Computed values

* rock-salt sodium fluoride, -0.5% (001) biaxial strain: WC volume per atom 12.4 Å3/atom [expt.: unstrained NaF (Fm-3m): volume 12.49 Å³/atom (341 K, diffraction)]
* Ga1 In1 N2 (space group R-3m): r2SCAN m_e* 0.25 mₑ
* Se4 Sr1 W1 (space group I4₁/a): PBEsol volume per atom 28.9 Å3/atom
* AlB2-type ScB2 (space group P6/mmm): PBEsol compression modulus 201 GPa [expt.: bulk modulus 196 GPa (powder, high-pressure X-ray diffraction)]
* CrB-type niobium monoboride (space group Cmcm), uniaxial strain ε = +1% along [010]: r2SCAN volume per atom 11.5 Å3/atom [expt.: unstrained NbB (Cmcm): volume 11.39 Å³/atom (diffraction)]
* Al2 Ti1 (space group Cmcm), at the lattice parameters of TiSi₂: PBEsol average nearest-neighbor distance ⟨d_NN⟩ 2.503 Å, mean first-shell distance at the Al site 2.697 Å
* CuAu-ordered InGaP2 (space group P-4m2), +3% biaxial strain in the (001) plane: rev-vdW-DF2 strain energy 12.36 meV atom⁻¹, average in-plane normal stress (+ tensile, − compressive) 2.795 GPa
* C4 Nb1 Ti3 (space group Pm-3m): PBEsol E_f -0.88 eV atom⁻¹
* antifluorite magnesium stannide (space group Fm-3m), +3% (001) biaxial strain: PBEsol (remark: doubtful) e-ph resistivity at 300 K (I ∥ ab) 59.10 μΩ cm, c-axis resistivity due to electron-phonon scattering at 300 K 97.90 μΩ cm, dimensionless electron–phonon coupling λ_el-ph 0.147, electronic mean free path ℓ at 300 K 20.13 nm
* Hf2Pd (space group I4/mmm): PBEsol resistivity ρ at 300 K 15.8 μΩ cm
* fcc palladium, at a pressure of 2 GPa: GFN1-xTB (tight binding) volume per atom 15.6 Å3/atom [expt.: Pd (Fm-3m) at ambient pressure: volume 14.75 Å³/atom (diffraction)]
* Ca1 Cu2 (space group I4/mmm): PET-MAD-S 1.6 (machine-learned potential) C44 26.32 GPa, ν_VRH 0.301
* layered lithium cobalt oxide (space group R-3m), +1.5% (0001) biaxial strain, out-of-plane dimension fixed: PET-OMAD-S (machine-learned potential) strain energy 5.199 meV atom⁻¹, average in-plane normal stress (+ tensile, − compressive) 6.821 GPa
* zinc-blende InP (space group F-43m): PBE volume per atom 26.3 Å3/atom [expt.: volume 25.27 Å³/atom (diffraction)]
* Ba1 Ir2 P2 (space group I4/mmm): PET-OMAD-S (machine-learned potential) compression modulus 98 GPa
* wurtzite boron nitride, at a pressure of 16 GPa: PBE compression modulus 429 GPa [expt.: BN (wurtzite, P63mc) at ambient pressure: bulk modulus 375 GPa]
* Au1 Cu1 Sn2 (space group P-3m1): LDA resistivity–mean free path product in the basal plane 8.724 10⁻¹⁶ Ω m², c-axis resistivity–mean free path product 11.68 10⁻¹⁶ Ω m²
* Ag1 Al2 Ti1 (space group P-6m2): PET-OMat-S (machine-learned potential) C44 70.03 GPa, ν_VRH 0.281, longitudinal wave speed c_L in a polycrystal 5.901 km s⁻¹, polycrystalline shear wave velocity 3.258 km s⁻¹, Debye temperature (elastic) 423.4 K
* Ge2 Si1 (space group I4₁/amd), +2% (001) biaxial strain: PBEsol (remark: doubtful) lattice thermal conductivity parallel to c (300 K) 33.83 W/(m·K)
* rock-salt barium sulfide, at a pressure of 3 GPa: PET-OMAD-S (machine-learned potential) volume per atom 30.1 Å3/atom [expt.: BaS (Fm-3m) at ambient pressure: volume 32.58 Å³/atom (diffraction)]
* cubic sodium antimonide (space group Fm-3m): HSE06@PBE calculated minimum direct energy gap 1.089 eV [expt.: Na3Sb (hexagonal, P63/mmc): band gap 1.1 eV (n-type photocathode)]
* rock-salt hafnium carbide: PBEsol density of states within about 0.2 eV of the Fermi energy 0.144 states/eV per atom, Voigt–Reuss–Hill shear modulus 191.4 GPa, VRH-averaged elastic modulus E 459.4 GPa, C11 553.0 GPa, C12 106.6 GPa, C44 172.7 GPa [expt.: shear modulus 193 GPa (B1 NaCl), Young's modulus 464 GPa, C11 500 GPa, C12 114 GPa (B1 NaCl, 298 K), C44 180 GPa (B1 NaCl, 298 K)]
* fcc calcium: WC (remark: doubtful: the average over energy may be far from the value at the Fermi level itself, and can even change the other way) density of states within about 0.2 eV of the Fermi energy 1.292 states/eV per atom
* rhombohedral Al4C3 (space group R-3m), at 2 GPa: LDA volume per atom 10.9 Å3/atom [expt.: Al4C3 (R-3m) at ambient pressure: volume 11.42 Å³/atom (diffraction)]
* B1 rubidium iodide: PBEsol compression modulus 11 GPa [expt.: bulk modulus 10.6 GPa (300 K)]
* Ruddlesden-Popper strontium orthotitanate (space group I4/mmm), -1% (001) biaxial strain: PET-MAD-S 1.6 (machine-learned potential) Tr(κ_L)/3 at 300 K 6.997 W/(m·K), in-plane (⊥ c) lattice thermal conductivity at 300 K 7.873 W/(m·K), lattice thermal conductivity parallel to c (300 K) 5.244 W/(m·K), average κ_L at 300 K (isotopically pure) 7.026 W/(m·K) [expt.: Sr2TiO4 (I4/mmm): thermal conductivity 2.9 W/(m K) (film, 200 nm, along c, 295 K, time-domain thermoreflectance)]
* alpha-germanium telluride (space group R3m), -1% (0001) biaxial strain: PET-OMAD-S (machine-learned potential) strain energy 1.165 meV atom⁻¹, average in-plane normal stress (+ tensile, − compressive) -0.735 GPa
* B1 Ga1 P2 (space group P3m1), at a pressure of 6 GPa: r2SCAN+rVV10 volume per atom 14.9 Å3/atom
* MoRuN (space group P4/nmm): r2SCAN crystal density 10.22 g/cm3, average nearest-neighbor distance ⟨d_NN⟩ 2.258 Å, a-axis length 2.834 Å, unit-cell parameter c 8.538 Å, mean bond length between the Mo site and its 5 nearest neighbours 2.126 Å
* L12 Pt₃In, -0.5% (001) biaxial strain: PBEsol resistivity–mean free path product in the basal plane 9.262 10⁻¹⁶ Ω m², c-axis resistivity–mean free path product 9.808 10⁻¹⁶ Ω m², strain energy 0.670 meV atom⁻¹, average in-plane normal stress (+ tensile, − compressive) -1.381 GPa
* zinc-blende ZnSe (space group F-43m), uniaxial strain ε = -2.4% along [001]: PBEsol calculated band-gap energy 1.20 eV [expt.: unstrained ZnSe (cubic, F-43m): band gap 2.6 eV]
* delafossite CuInO2 (space group R-3m), at 9 GPa: PET-OMAD-S (machine-learned potential) volume per atom 12.8 Å3/atom [expt.: CuInO2 (R-3m) at ambient pressure: volume 13.60 Å³/atom (diffraction)]